| formula | symmetry | system | theory | remark | result | observed |
|---|---|---|---|---|---|---|
| ordered Si2.5Ge0.5C2 | Cm | - | DFT-PBEsol | - | ΔEf 0.00 eV per atom | - |
| MnZn12 | Im-3 | - | DFT-PBEsol | - | compression modulus 88 GPa | - |
| Pb2Fe2OS2F2 | I4/mmm | at 6 GPa | DFT (LDA) | - | density of states N(E) averaged over approximately EF ± 0.2 eV 0.438 states/eV per atom; spin polarization ratio near the Fermi energy -53.22 %; largest local spin magnetic moment μ_spin 3.405 Bohr magnetons | - |
| TiPtPdZn | I-4m2 | - | DFT-PBEsol | without LO-TO splitting | maximum zone-center phonon frequency (no LO-TO splitting) 250 cm⁻¹ | - |
| Mg6SO3Se2 | P1 | biaxially strained by +2% in the (100) plane | r2SCAN+rVV10 | - | elastic strain energy 6.153 meV/atom; mean in-plane stress σ∥ (positive = tensile) 2.827 GPa | - |
| InSb3SeTe5 | Pm | - | rVV10 | without LO-TO splitting | maximum zone-center phonon frequency (no LO-TO splitting) 160 cm⁻¹ | - |
| cadmium oxide (CdO) | Pm-3n | - | DFT (LDA) | - | mean atomic volume 19.2 Å^3/atom | CdO (Fm-3m): volume 12.95 Å³/atom (diffraction) |
| MgCdSi2Sb4 | I-4 | - | r2SCAN+rVV10 | - | mean atomic volume 30.0 Å^3/atom | - |
| MgZn2Te3 | Cmc2_1 | - | DFT-r2SCAN | - | mean atomic volume 30.3 Å^3/atom | - |
| Sr2CuCoSi2 | P-4m2 | - | r2SCAN+rVV10 | - | mean atomic volume 23.3 Å^3/atom | - |
| BaLa2Cu | P4mm | - | PET-MAD-S 1.6 (machine-learned potential) | - | mean atomic volume 33.8 Å^3/atom | - |
| MnFe2Al3 | P4/mmm | at a pressure of 12 GPa | DFT-HSE06 | doubtful: the run may have ended in a false, metastable or unconverged electronic or spin state | total magnetic moment per atom 0.58 Bohr magnetons per atom | - |
| LaAg4In2 | I4/mmm | - | PET-MAD-S 1.6 (machine-learned potential) | - | elastic constant C44 20.65 GPa; ν (Hill average) 0.331; polycrystalline P-wave velocity 3.434 km/s; vt (polycrystal) 1.726 km/s; Debye temperature from elastic wave velocities 207.9 K | - |
| TiTaNb2C2 | P3m1 | - | PET-OMAD-S (machine-learned potential) | - | lowest optical phonon frequency at Γ (imaginary shown as negative) 55.96 cm⁻¹ | - |
| HfSSe | P3m1 | - | AK13 | - | theoretical electronic band gap 1.44 eV | - |
| TaRu5Al4 | P4/mmm | - | PET-OMat-S (machine-learned potential) | - | isotropic shear modulus μ (Hill approximation) 104.9 GPa; Young's modulus (Voigt–Reuss–Hill average) 268.5 GPa; elastic constant C11 332.8 GPa; elastic constant C12 145.4 GPa; elastic constant C13 133.5 GPa; elastic constant C33 336.5 GPa | - |
| TaV2SiC4 | P3m1 | at a pressure of 4.5 GPa | DFT (LDA) | - | mean atomic volume 11.1 Å^3/atom | - |
| HfNbMo2N4 | P3m1 | - | DFT (LDA) | - | mean atomic volume 10.2 Å^3/atom | - |
| ScNi4Ga | Cmmm | - | DFT-PBEsol | - | mean atomic volume 12.9 Å^3/atom | - |
| CClN | Pmmn | - | HISS | - | theoretical electronic band gap 8.18 eV | - |
| Cu2CdTiS2Se2 | C2 | - | MS-PBEl | doubtful: it includes the strain energy of another functional's geometry | ΔEf -0.57 eV per atom | - |
| chalcopyrite CuBSe2 | I-42d | -3% [001] uniaxial strain | DFT-r2SCAN | - | mean transverse strain ε_trans 1.081 % | - |
| zinc-blende cadmium selenide | F-43m | - | DFT (LDA) | - | mean atomic volume 27.5 Å^3/atom | CdSe (P63mc): volume 28.05 Å³/atom (diffraction) |
| Ba2ScHfO6 | Fm-3m | - | DFT-PBEsol | - | mean atomic volume 14.3 Å^3/atom | - |
| BaPd2Al | P6_3/mmc | - | AM05 | - | ΔEf -0.65 eV per atom | - |
| MnCoNi10 | C2/m | - | optB86b-vdW | - | total magnetic moment per atom 0.91 Bohr magnetons per atom | - |
| Cu2MnSiSe4 | I-42m | +1.6% biaxial strain in the (001) plane | DFT-r2SCAN | - | lowest optical phonon frequency at Γ (imaginary shown as negative) 56.66 cm⁻¹ | - |
| KBeAs | P-6m2 | at the lattice parameters of KBeP | GW (G0W0@r2SCAN) | - | theoretical electronic band gap 1.84 eV | - |
| LaHf2NbO8 | I-4 | - | DFT-PBEsol | doubtful | hole effective mass mh* harmonically averaged over directions 2.215 mₑ | - |
| VAl2F4 | I4/mmm | at the lattice parameters of VTl2F4 | DFT-PBEsol | doubtful | average nearest-neighbour interatomic distance 1.834 Å | - |
| Ga5AlP5As | P3m1 | - | PET-MAD-S 1.6 (machine-learned potential) | - | average κL at room temperature 59.62 W m-1 K-1; lattice thermal conductivity perpendicular to the c axis at room temperature 65.56 W m-1 K-1; lattice thermal conductivity in the c direction at room temperature 47.72 W m-1 K-1; mean κ_lat of the monoisotopic crystal at room temperature 62.17 W m-1 K-1 | - |
| Sr3AsBr3 | Pm-3m | - | DFT-r2SCAN | - | static dielectric constant ε0 9.3 | - |